{"compound": "LiLaZn4Ge4", "space_group": "P4mm, no. 99", "system": "+1.5% uniaxial strain along [110]", "method": "TPSS", "electronic density of states near the Fermi level (within about 0.2 eV) [states/eV per atom]": 0.185}
{"compound": "CdGa2SnO6", "space_group": "P-6m2, no. 187", "method": "WC", "electronic density of states near the Fermi level (within about 0.2 eV) [states/eV per atom]": 0.102}
{"compound": "HfTi2Ni3Sn3", "space_group": "Imm2, no. 44", "system": "+0.8% uniaxial strain along [001]", "method": "DFT (PBE)", "hole eff. mass (directional harmonic avg.) [m_0]": 0.813, "total energy per atom referenced to zero strain [meV atom⁻¹]": 0.615, "σ_uniaxial (tensile > 0) [GPa]": 1.463}
{"compound": "CoNiSi4", "space_group": "R-3m, no. 166", "system": "-0.8% biaxial strain in the (0001) plane", "method": "DFT (PBEsol)", "electronic density of states near the Fermi level (within about 0.4 eV) [states/eV per atom]": 0.194, "total energy per atom referenced to zero strain [meV atom⁻¹]": 2.079, "average in-plane stress (σ_xx + σ_yy)/2 (tensile > 0) [GPa]": -3.143}
{"compound": "niobia", "space_group": "Cmmm, no. 65", "system": "+1.6% uniaxial strain along [100], other dimensions held", "method": "r2SCAN meta-GGA", "remark": "doubtful: it includes the strain energy of another functional's geometry", "total energy per atom referenced to zero strain [meV atom⁻¹]": -6.386}
{"compound": "Sr2RuNbO6", "space_group": "C2/m, no. 12", "system": "-1% uniaxial strain along [010]", "method": "DFT (PBEsol)", "electronic density of states near the Fermi level (within about 0.2 eV) [states/eV per atom]": 0.331, "spin polarisation near the Fermi level [%]": -71.70, "highest spin magnetic moment among all atomic sites [μ_B]": 0.750, "total energy per atom referenced to zero strain [meV atom⁻¹]": 0.823, "σ_uniaxial (tensile > 0) [GPa]": -1.957}
{"compound": "Nb3V2N5", "space_group": "Amm2, no. 38", "system": "+2% biaxial strain in the (100) plane", "method": "PET-OMat-S (machine-learned potential)", "total energy per atom referenced to zero strain [meV atom⁻¹]": 17.06, "average in-plane stress (σ_xx + σ_yy)/2 (tensile > 0) [GPa]": 12.90}
{"compound": "LiNbSe3", "space_group": "R-3c, no. 167", "system": "at 2 GPa", "method": "r2SCAN meta-GGA", "electronic density of states near the Fermi level (within about 0.2 eV) [states/eV per atom]": 0.129}
{"compound": "wurtzite SiGe", "space_group": "P63mc, no. 186", "system": "-3% uniaxial strain along [11-20]", "method": "Tersoff (force field)", "remark": "without LO-TO splitting", "highest-frequency Γ mode without LO–TO splitting [cm-1]": 465, "observed": "Si0.5Ge0.5 (diamond-type random alloy, Fd-3m): highest zone-centre phonon 490 cm⁻¹ (film, 300 K, Raman scattering)"}
{"compound": "HfTiI8", "space_group": "P2, no. 3", "system": "-0.5% uniaxial strain along [010]", "method": "PBE+D3(BJ)", "V/N [Å³ per atom]": 38.0}
{"compound": "PtNiSi2", "space_group": "Pmn21", "system": "-1% uniaxial strain along [010]", "method": "AM05", "electronic density of states near the Fermi level (within about 0.2 eV) [states/eV per atom]": 0.266}
{"compound": "fcc zirconium", "method": "DFT (PBE)", "bulk modulus K [GPa]": 90, "observed": "Zr (hcp (alpha), P63/mmc): bulk modulus 92 GPa (300 K, XRD P-V-T data)"}